Ir<sub>2</sub>BeSi (space group #225) by r2SCAN → mass density 14.80 g cm⁻³, formation energy with respect to competing phases 63 meV per atom, cohesive energy E<sub>c</sub> 6.36 eV per atom, density of states at the Fermi level 0.27 per eV per atom
Ba-doped Ga<sub>24</sub>In<sub>12</sub>N<sub>36</sub> layer with a thickness of 30 nm by VASP (PBE+U) → defect level position above E<sub>v</sub> 0.9872 eV, electron capture barrier ΔE<sub>b</sub> 0.228 eV, log10 SRH carrier lifetime -7.19 s, base-10 logarithm of the internal quantum efficiency at 10 A·cm⁻² 1.27 %
Si(001) surface with 1 Cl, 1 F and 2 H atoms added (configuration 100696) by our DFT code (PBEsol) → energy relative to the initial configuration -2.17 eV
GdPt2 (space group Fd-3m) by r2SCAN → E<sub>f</sub> -1.14 eV per atom [lab value: formation enthalpy -299.9 kJ/mol (powder, direct synthesis calorimetry)]
ordered Rb<sub>0.5</sub>Na<sub>0.5</sub>MgH<sub>3</sub> (space group #225) by r2SCAN → total magnetic moment per atom 0.00 μB/atom
SrSi4O9 (space group P-6c2) by r2SCAN → E<sub>f</sub> -3.08 eV per atom
LiCaN (space group #62) by HSE06 → calculated VBM–CBM gap 2.40 eV
AlN: AlN with 1 C and 2 O added, and 2 N removed, structure c5cc3f by r2SCAN → energy relative to the initial configuration -0.51 eV
GaIn<sub>3</sub>Sb<sub>4</sub> at a strain of −1.4% by PBEsol → formation energy relative to the binaries 10.3 meV per atom
H in Ir with 10000 ppm Ru at 400 °C and +0.75 GPa by VASP (PBEsol) (remark: positive pressure is hydrostatic tension) → E<sub>m</sub> 0.507 eV, binding energy to the trap 0.0708 eV, decimal logarithm of the effective Sieverts solubility in mol·m⁻³·Pa^(−1/2) -6.15, log₁₀ of the permeability Φ in mol/(m·s·Pa^0.5) -16.49
MoRuP (space group #62) by r2SCAN → maximum local magnetic moment 0.49 Bohr magnetons, magnetization 0.00 T, unsigned degree of spin polarisation at E<sub>F</sub> 0.0 %, magnetic energy difference ΔE = E<sub>other</sub> − E<sub>FM</sub> (lowest-energy other order) -8 meV per magnetic atom
CsTlF<sub>2</sub> (space group #59) by r2SCAN+rVV10 → calculated direct band gap 4.21 eV
B2 PdBe(100) surface (space group #221) by PBE → E<sub>surf</sub> 1.76 J m⁻²
SnSe with 10^18.1 sodium dopant atoms per cubic centimetre, synthesized at 300 °C with the anion share set to 1 by HSE (33% exact exchange) defect energies in mass action (remark: an upper limit) → log10 of the compensating charge concentration in cm⁻³ 12
InSbO4 (space group P21/c) by DD-r2SCANH with spin-orbit coupling → offset of the lowest direct gap above the band gap computed with DD-r²SCANH 0.00 eV
AlTeI (space group #59) by rev-vdW-DF2 → E<sub>f</sub> -0.42 eV per atom
NaSbSe<sub>2</sub> (space group #15) by r2SCAN+rVV10 → mass density 4.76 g cm⁻³, formation energy with respect to competing phases -55 meV per atom, cohesive energy E<sub>c</sub> 3.08 eV per atom [lab value: NaSbSe2 (β, NaCl type, high-temperature modification, Fm-3m): density 4.68 g/cm³ (directly measured, not X-ray density)]
BaHgI (space group #166) by vdW-DF-cx → mass density 6.74 g cm⁻³, formation energy with respect to competing phases 121 meV per atom, density of states at the Fermi level 0.19 per eV per atom
TiN: the TiN(001) surface with 1 O, 1 Si, 2 Ti and 2 H added, and 1 N removed, structure 3f0317 by our DFT code (PBEsol) → energy relative to the initial configuration -2.57 eV
La<sub>3</sub>CuO<sub>5</sub> (space group #160) by r2SCAN → total magnetic moment per atom 0.00 μB/atom
Ca<sub>2</sub>(PF<sub>6</sub>)<sub>2</sub>ClF (space group #2) by PBEsol → position of the Ce³⁺ 5d level after relaxation 4.35 eV
MgInIO<sub>6</sub> (space group #102) by r2SCAN+rVV10 → E<sub>f</sub> -1.46 eV per atom
La<sub>2</sub>RuTl(111) surface (space group #123) by r2SCAN+rVV10 → E<sub>surf</sub> 0.93 J m⁻²
Pt<sub>3</sub>Cu<sub>2</sub>Ga (space group #12) by r2SCAN → E<sub>f</sub> -0.21 eV per atom
Zr3Sn8O22 (space group P-1) by r2SCAN → mass density 6.57 g cm⁻³, formation energy with respect to competing phases 36 meV per atom, cohesive energy E<sub>c</sub> 5.55 eV per atom
Ba<sub>2</sub>GdPaO<sub>6</sub> (space group #14) by r2SCAN (remark: the magnetic order is undecided) → total magnetic moment per atom 0.00 μB/atom
defect chalcopyrite CdGa<sub>2</sub>Te<sub>4</sub> by r2SCAN+rVV10 → mass density 5.66 g cm⁻³, formation energy with respect to competing phases -16 meV per atom, cohesive energy E<sub>c</sub> 2.93 eV per atom [lab value: density 5.771 g/cm³ (thiogallate type, X-ray density)]
Rh6AsP2 (space group I4/mmm) by r2SCAN → total magnetic moment per atom 0.00 μB/atom
Rb2BaCaF6 (space group P21), element: F, temperature: 800, vacancies: 0 by PET-MAD, by classical dynamics → universal-potential MD activation energy Q for fluorine diffusion in the ideal crystal 0.39 eV
Nb<sub>2</sub>Sn<sub>5</sub> (space group #22) by r2SCAN+rVV10 → volume 23.1 Å³/atom
PbTi2SnO6 (space group P4mm), (001) surface by r2SCAN+rVV10 (remark: may be polar) → E<sub>surf</sub> 0.85 J m⁻²
TiNI (space group #166) by r2SCAN+D4 → interlayer sliding barrier 0.70 meV/Å^2, barrier height for layer gliding (at the higher-barrier gap where there are two) 0.70 meV/Å^2